Nb4AsP3 (space group C2); PBE; ΔEf -0.94 eV per atom
GeBiInTe4, sheet, +1% biaxial strain in its plane; PBE0 (remark: doubtful); ionisation energy 5.66 eV
PbSnAs2 (space group R3m), ε_biax = -1.6% in the (0001) plane; r2SCAN; calculated smallest direct gap 0.733 eV
Heusler LiAg2Sn (space group Fm-3m); PET-MAD-S 1.6 (machine-learned potential); mean atomic volume 18.1 Å^3/atom [observed: volume 17.90 Å³/atom (293 K, diffraction)]
MgZnCl4 (space group P-4m2), +1% strain applied along the [110] axis; rev-vdW-DF2; strain energy 0.075 meV per atom; stress along the uniaxial loading direction (positive for tension) 0.127 GPa
Eu2Cu2Cd (space group P4/mbm); PBE+U; a 7.756 Å; unit-cell edge length c 4.236 Å
Sb4S3Te3 (space group Cm); PBE+D3; mean atomic volume 29.0 Å^3/atom
NbP (space group I41md); PBE; softest optical mode frequency at q = 0 (negative if unstable) 179.3 cm-1
Ba2MgF6 (space group P-3m1); BLYP+D3(BJ) (remark: doubtful: it includes the strain energy of another functional's geometry); ΔEf -4.03 eV per atom
Cd2ZnS2Se (space group P3m1), ε_biax = +1.5% in the (0001) plane; LDA; directional harmonic mean hole mass ⟨1/mh*⟩⁻¹ 0.244 m_e
Sn2C3Si3 (space group P3m1); PBEsol; ΔEf 1.17 eV per atom
Ti3VO8 (space group P-4m2), +0.8% strain applied along the [001] axis; PBE; maximum local spin moment 0.961 μ_B; strain energy 0.193 meV per atom; stress along the uniaxial loading direction (positive for tension) 0.765 GPa
Cd2Zn3S4Se (space group R3m), P = 0.5 GPa; r2SCAN; mean atomic volume 22.3 Å^3/atom
Ca3Pb3Nb4S16 (space group C2/m); PET-OMAD-S (machine-learned potential); softest optical mode frequency at q = 0 (negative if unstable) -68.21 cm-1
BiSbSe3 (space group Pnma), -3% [010] uniaxial strain, lateral dimensions fixed; LDA; calculated smallest direct gap 0.847 eV
FePt3Ni2 (space group Pmmm), ε_biax = +1.5% in the (001) plane; EAM (force field); mean atomic volume 12.9 Å^3/atom
Mn2AuSi (space group P4/mmm); LDA; ΔEf -0.06 eV per atom
Si5C3 (space group Pm), P = 12 GPa; r2SCAN; maximum distance from Si to its first-shell neighbors 2.692 Å; volume change -7.158 %
W4CS (space group I-4m2); PBEsol; ΔEf 0.44 eV per atom
Ti3C2 MXene (space group P63/mmc), P = 6 GPa; PBEsol; a 3.008 Å; unit-cell edge length c 14.75 Å; mass density 4.816 g cm⁻³; mean nearest-neighbour (NN) spacing 2.060 Å; shortest center-to-vertex distance in the C coordination polyhedron 2.036 Å; maximum distance from C to its first-shell neighbors 2.153 Å
Sr2AlTaO6 (space group P4/mmm); PBE; a 3.962 Å; unit-cell edge length c 7.891 Å; mass density 6.423 g cm⁻³; mean nearest-neighbour (NN) spacing 2.103 Å
ScPb2TaO6 (space group P4/mmm), relaxed from Pmmm; SevenNet-l3i5 (machine-learned potential); mean atomic volume 13.8 Å^3/atom
CdCuO2 (space group P4/mmm); rev-vdW-DF2; mean carrier speed at the Fermi energy 6.117 10⁵ m/s
CoAgAl (space group I4mm); PBEsol; mean atomic volume 13.4 Å^3/atom
Al4P3As (space group Amm2); PBE; εs 10.7
InGaSb2 (space group R-3m); RPBE (remark: doubtful: it includes the strain energy of another functional's geometry); ΔEf 0.05 eV per atom
MnGeSSe (space group Pmn21); r2SCAN+rVV10; magnetic moment 1.24 μB per atom
KVTe2 (space group R3m); PBE; magnetic moment 0.50 μB per atom
TaWTe4 (space group P-6m2); rev-vdW-DF2; ΔEf -0.16 eV per atom
Sn2TiN2O (space group I4/mmm); SevenNet-l3i5 (machine-learned potential); softest optical mode frequency at q = 0 (negative if unstable) -79.67 cm-1
Pb2Zn2STe3 (space group Pm); PBEsol; calculated energy band gap 0.33 eV
InAl7N8 (space group P3m1); HSE06@PBE; calculated energy band gap 2.48 eV